First-principles data

- orthorhombic InGaN₂ in Pmc2₁, No. 26: PET-OMat-S+D3(BJ) (machine-learned potential) average volume per atom 13 Å3/atom
- cubic Na₃OCl in Pm-3m, No. 221, biaxially strained by +2% in the (001) plane: r2SCAN average volume per atom 18 Å3/atom; vs measured: unstrained Na3OCl (Pm-3m): volume = 18.18 Å³/atom (diffraction)
- trigonal MgZnSbI in P3m1, No. 156: PBE+D3 average volume per atom 34 Å3/atom
- orthorhombic ZrTiSi₂ in Pmn2₁, No. 31, biaxially strained by +0.5% in the (001) plane: PBEsol average volume per atom 16 Å3/atom
- orthorhombic WPO₅ in Pnma, No. 62, biaxially strained by +1% in the (001) plane: PBEsol average volume per atom 14 Å3/atom; vs measured: unstrained WPO5 (Pna21): volume = 13.67 Å³/atom (diffraction)
- orthorhombic CoNiGeSi in Pmm2, No. 25, +0.8% uniaxial strain parallel to [001]: PET-OMat-S (machine-learned potential) (remark: doubtful: it relaxed to a cell whose proportions differ from the given one's by over 8%) average volume per atom 12 Å3/atom
- monoclinic GeSi₂ in C2/m, No. 12, biaxially strained by -1.5% in the (001) plane: GFN1-xTB (tight binding) average volume per atom 22 Å3/atom
- rhombohedral CdTi₂SnO₆ in R3, No. 146: LDA average volume per atom 12 Å3/atom
- orthorhombic RbAuO₂ in Cmcm, No. 63, biaxially strained by +0.8% in the (001) plane: PET-OMAD-S (machine-learned potential) average volume per atom 22 Å3/atom; vs measured: unstrained RbAuO2 (Cmcm): volume = 20.89 Å³/atom (diffraction)
- K2Mn3ZrF12 in R-3m: PBE+U average volume per atom 19 Å3/atom
- B2 MgAg, under 8 GPa: EAM (force field) average volume per atom 18 Å3/atom; vs measured: MgAg (Pm-3m) at ambient pressure: volume = 16.85 Å³/atom (diffraction)
- monoclinic NaSb₂ in C2/m, No. 12: MACE-MPA-0 (machine-learned potential) average volume per atom 33 Å3/atom
- monoclinic Ta₂Cl in C2/m, No. 12: r2SCAN average volume per atom 18 Å3/atom
- hexagonal Eu₅PbGe₅ in P-6m2, No. 187: PBE+U average volume per atom 28 Å3/atom
- Sr4ZrTi3O12 in Pmmm, at 6 GPa: rigid-ion Morse (force field) average volume per atom 12 Å3/atom
- hexagonal scandium nitride in P6₃/mmc, No. 194, relaxed from the NiAs structure type: PBEsol average volume per atom 12 Å3/atom; vs measured: ScN (Fm-3m): volume = 10.94 Å³/atom (diffraction)
- tetragonal MnFe₂Ni₉ in P4/mmm, No. 123: PET-OMat-S (machine-learned potential) average volume per atom 11 Å3/atom
- orthorhombic PAsO₄ in Pnma, No. 62, biaxially strained by -2.4% in the (001) plane: PBE+D3(BJ) average volume per atom 13 Å3/atom; vs measured: unstrained PAsO4 (Pnma): volume = 12.71 Å³/atom (diffraction)
- orthorhombic Fe₅Ni in Cmmm, No. 65, +1% uniaxial strain parallel to [100]: PBEsol average volume per atom 11 Å3/atom
- cubic indium nitride in F-43m, No. 216: PW91 average volume per atom 16 Å3/atom; vs measured: InN (P63mc): volume = 15.39 Å³/atom (diffraction)
- rhombohedral CoNiSn₄ in R-3m, No. 166: PET-OMat-S (machine-learned potential) average volume per atom 20 Å3/atom
- 2H delafossite copper indium oxide, biaxially strained by -3.6% in the (0001) plane: MACE-MPA-0 (machine-learned potential) average volume per atom 14 Å3/atom; vs measured: unstrained CuInO2 (R-3m): volume = 13.60 Å³/atom (diffraction)
- orthorhombic InAl₂P₃ in Cmc2₁, No. 36, biaxially strained by -1.5% in the (001) plane: PBE average volume per atom 22 Å3/atom
- AuC6 in P6/mmm, at 3 GPa: r²SCAN+SOC average volume per atom 12 Å3/atom